Formula & Symmetry & System & Functional & Remark & Result & observed \\
\hline
Ni2BiSbAs2 & P21 & - & HSE06 hybrid DFT & - & calculated band gap 0.00 eV & - \\
AgBGeS$_{4}$ & I-4, tetragonal & - & DFT (PBEsol) & - & calculated band gap 1.81 eV & - \\
Bi$_{2}$Sb$_{4}$O$_{8}$BrCl & I4/mmm, tetragonal & - & rSCAN & - & volume 16.6 Å³/atom & - \\
tungsten(IV) selenide & P-6m2, hexagonal & (0001) plane strained biaxially by -1.5% & rev-vdW-DF2 & - & energy relative to the unstrained cell 6.881 meV/atom; mean in-plane stress, positive in tension -3.467 GPa & - \\
C9H5N & P-1 & at 2 GPa & r²SCAN+D3(BJ) & - & lattice constant a 3.548 Å; lattice constant b 8.412 Å; lattice constant c 10.01 Å; density 1.482 g/cm³; mean distance to the nearest neighbour 1.146 Å; shortest distance from N to its first shell of neighbours 1.334 Å & - \\
CoV & Pm-3m & +1% uniaxial strain along [110] & HSE06 hybrid DFT & - & density of states within about 0.2 eV of the Fermi level 0.189 states/eV per atom; spin polarisation near the Fermi level 48.41 %; largest spin moment on one atom 1.728 μB & - \\
Ba3CaPb2O9 & P-3m1 & - & DFT (PBEsol) & - & volume 16.0 Å³/atom & - \\
TiTaNb2W4 & C2/m & - & rMS-RPBEl & - & density of states within about 0.2 eV of the Fermi level 0.982 states/eV per atom & - \\
Zr$_{2}$PdLi$_{3}$Al$_{2}$ & P3m1, trigonal & - & PBEsol+DMFT & - & largest lasting moment of a d shell in the paramagnet 0.000 μB; largest instantaneous moment of a d shell 0.776 μB; mass enhancement of the quasiparticles 1.001 & - \\
InGeP & P6$_{3}$mc, hexagonal & - & r2SCAN meta-GGA & doubtful & lattice constant c 11.22 Å; mean distance from the In site to its 6 nearest neighbours 3.057 Å & - \\
Zn$_{2}$AuGaSe$_{4}$ & Amm2, orthorhombic & - & MACE-MPA-0 (machine-learned potential) & - & formation energy -0.47 eV/atom & - \\
Sr2La2NiW2O12 & R-3m & at 20 GPa & r2SCAN meta-GGA & - & largest spin moment on one atom 1.607 μB & Sr2La2NiW2O12 (R-3) at ambient pressure: ordered moment 1.84 μB (for Ni, 1.7 K, neutron powder diffraction) \\
C$_{6}$H$_{4}$Br$_{2}$O$_{2}$Se & Pc, monoclinic & - & rVV10 & - & calculated smallest direct gap 2.537 eV & - \\
ScBr$_{2}$I & C2/m, monoclinic & - & vdW-DF & - & volume 36.1 Å³/atom & - \\
HfTiMoCo & P4mm & - & DFT-LDA & - & density of states within about 0.2 eV of the Fermi level 0.968 states/eV per atom; mean Fermi velocity 2.885 10⁵ m/s & - \\
Ti$_{3}$SiGe & Cmcm, orthorhombic & - & DFT (PBEsol) & without LO-TO splitting & highest zone-center phonon 419 cm-1 & - \\
La$_{2}$Pd$_{2}$Ag & Cmmm, orthorhombic & (001) plane strained biaxially by -2% & r2SCAN meta-GGA & - & volume 24.0 Å³/atom & - \\
TiRuPt$_{2}$Si$_{5}$ & P3m1, trigonal & - & WC & doubtful: it includes the strain energy of another functional's geometry & formation energy -0.57 eV/atom & - \\
BaCdH4F8 & F222 & on the lattice of SrCdH4F8 & HSE06 hybrid DFT & - & calculated band gap 8.24 eV & - \\
Mo3SSe3Te2 & Cm & - & r²SCAN+rVV10 & doubtful: it includes the strain energy of another functional's geometry & formation energy -0.48 eV/atom & - \\
alpha-gallium sesquioxide & - & - & vdW-DF3-opt2 & - & electron effective mass 0.22 m_e & Ga2O3 (alpha (corundum, rhombohedral), R-3c): electron mass 0.316 m_e (film, along c, infrared ellipsometry) \\
Ta$_{2}$NbVO$_{10}$ & Cm, monoclinic & - & SCAN & - & hole mass (harmonic mean over directions) 2.809 m_e & - \\
BaTiPb$_{2}$O$_{6}$ & P4mm, tetragonal & - & r2SCAN meta-GGA & - & electron effective mass 0.25 m_e & - \\
Bi$_{2}$Ta$_{2}$O$_{7}$ & Fd-3m, cubic & - & PET-OMat-S (machine-learned potential) & - & volume 14.2 Å³/atom & - \\
WCr$_{4}$ & I4/m, tetragonal & - & MACE-MPA-0 (machine-learned potential) & - & bulk modulus 259 GPa & - \\
TaNb$_{2}$MoCo$_{8}$ & P3m1, trigonal & - & DFT (PBEsol) & without LO-TO splitting & highest zone-center phonon 382 cm-1 & - \\
TaFe$_{2}$ & Fd-3m, cubic & - & r²SCAN+rVV10 & - & density of states within about 0.2 eV of the Fermi level 0.973 states/eV per atom; spin polarisation near the Fermi level 35.19 %; largest spin moment on one atom 2.340 μB & - \\
Mg$_{2}$LaBiO$_{6}$ & R3, rhombohedral & - & mBJ & doubtful & hole mass (harmonic mean over directions) 3.006 m_e & - \\
anticotunnite dilithium oxide & - & pressure: 8 GPa & optB88-vdW & - & calculated smallest direct gap 6.813 eV & - \\
KBaSb & F-43m & - & DFT (PBEsol) & - & Poisson's ratio (Hill average) 0.297; longitudinal speed of sound in a polycrystal 3.033 km/s; transverse speed of sound in a polycrystal 1.631 km/s; elastic Debye temperature 152.6 K & - \\
Ga$_{2}$Al$_{4}$Sb$_{5}$P & P3m1, trigonal & - & LDA (VWN) & - & calculated band gap 0.00 eV & - \\
VAsSiO & Pmma, orthorhombic & at the lattice parameters of CrAsSiO & PBEsol+SOC & - & density of states within about 0.2 eV of the Fermi level 0.561 states/eV per atom; largest spin moment on one atom 1.216 μB; largest orbital moment on one atom, in size 0.029 μB & - \\